{"compound": "cubic perovskite SnPbO3", "method": "PBE+rVV10L", "volume [Å³/atom]": 13.9, "lab value": "SnPbO3 (Fd-3m): volume = 15.39 Å³/atom (diffraction)"}
{"compound": "HfZr3O8", "space_group": "Pmm2", "method": "SevenNet-l3i5 (machine-learned potential)", "volume [Å³/atom]": 21.6}
{"compound": "AuO2", "space_group": "Cmcm", "system": "+1.6% uniaxial strain along [100]", "method": "PBE+D3(BJ)", "volume [Å³/atom]": 13.9}
{"compound": "cubic IrW", "space_group": "Pm-3m, no. 221", "method": "PBEsol", "volume [Å³/atom]": 15.2, "lab value": "IrW (Pmma): volume = 14.78 Å³/atom (diffraction)"}
{"compound": "orthorhombic TiOHCl", "space_group": "Pmm2, no. 25", "system": "+1.6% (001) biaxial strain", "method": "MACE-MPA-0 (machine-learned potential)", "volume [Å³/atom]": 13.2}
{"compound": "body-centered cubic Mo", "method": "LDA", "volume [Å³/atom]": 15.0, "lab value": "volume = 15.57 Å³/atom (diffraction)"}
{"compound": "HfZrTi2Ge4Si4", "space_group": "C222", "system": "-1.5% uniaxial strain along [010]", "method": "r²SCAN", "volume [Å³/atom]": 15.9}
{"compound": "HfSiO4", "space_group": "I41md", "method": "PET-OMAD-S+D3(BJ) (machine-learned potential)", "volume [Å³/atom]": 10.0, "lab value": "HfSiO4 (I41/amd): volume = 10.73 Å³/atom (diffraction)"}
{"compound": "Al2AsSb", "space_group": "Cm", "system": "Cm order with 61% unlike pairs", "method": "PET-OMAD-S (machine-learned potential)", "volume [Å³/atom]": 25.9}
{"compound": "tetragonal PtRu", "space_group": "P4/mmm, no. 123", "system": "-0.8% (001) biaxial strain", "method": "LDA", "volume [Å³/atom]": 13.7}
{"compound": "alpha-As", "system": "-2.4% uniaxial deformation along [1-100]", "method": "PBE+D3(BJ)", "volume [Å³/atom]": 20.7, "lab value": "unstrained As (R-3m): volume = 21.53 Å³/atom (diffraction)"}
{"compound": "trigonal ordered InAs0.5P0.5", "space_group": "P3m1, no. 156", "system": "+1% (0001) biaxial strain", "method": "r²SCAN", "volume [Å³/atom]": 27.5}
{"compound": "tetragonal ordered Hf0.5Zr0.25Ti0.25O2", "space_group": "P-42m, no. 111", "method": "revPBE", "volume [Å³/atom]": 11.2}
{"compound": "orthorhombic TaSbO5", "space_group": "Amm2, no. 38", "method": "PBE", "volume [Å³/atom]": 14.4}
{"compound": "cubic C", "space_group": "Fd-3m, no. 227", "system": "-1.5% (001) biaxial strain", "method": "PBEsol", "volume [Å³/atom]": 5.5, "lab value": "unstrained C (Fd-3m): volume = 5.67 Å³/atom (293 K, diffraction)"}
{"compound": "orthorhombic Co6Ir", "space_group": "Cmcm, no. 63", "method": "PBEsol", "volume [Å³/atom]": 11.7}
{"compound": "Au3AgIn", "space_group": "P3m1", "system": "-1% biaxial strain in the (0001) plane", "method": "PET-OMat-S (machine-learned potential)", "volume [Å³/atom]": 20.9}
{"compound": "orthorhombic Pt2PbO3", "space_group": "Cmmm, no. 65", "method": "PBEsol", "volume [Å³/atom]": 15.1}
{"compound": "Lu2GaAlO6", "space_group": "R3", "method": "PBE", "volume [Å³/atom]": 11.1}
{"compound": "tetragonal MnLaPO", "space_group": "P4/nmm, no. 129", "system": "at a pressure of 4 GPa", "method": "CHGNet 0.3.0 (machine-learned potential)", "volume [Å³/atom]": 16.0}
{"compound": "zinc-blende AlP", "method": "GFN1-xTB (tight binding)", "volume [Å³/atom]": 21.5}
{"compound": "monoclinic ordered HfS0.5SeTe0.5", "space_group": "Cm, no. 8", "method": "vdW-DF-C09", "volume [Å³/atom]": 25.0}
{"compound": "orthorhombic InCa2", "space_group": "Pnma, no. 62", "system": "+1% (001) biaxial strain", "method": "PBEsol", "volume [Å³/atom]": 31.2, "lab value": "unstrained InCa2 (Pnma): volume = 32.53 Å³/atom (diffraction)"}
{"compound": "monoclinic MoSSe", "space_group": "Cm, no. 8", "system": "+1.5% (100) biaxial strain", "method": "GFN1-xTB (tight binding)", "remark": "doubtful: it relaxed to a cell whose proportions differ from the given one's by over 8%", "volume [Å³/atom]": 19.5}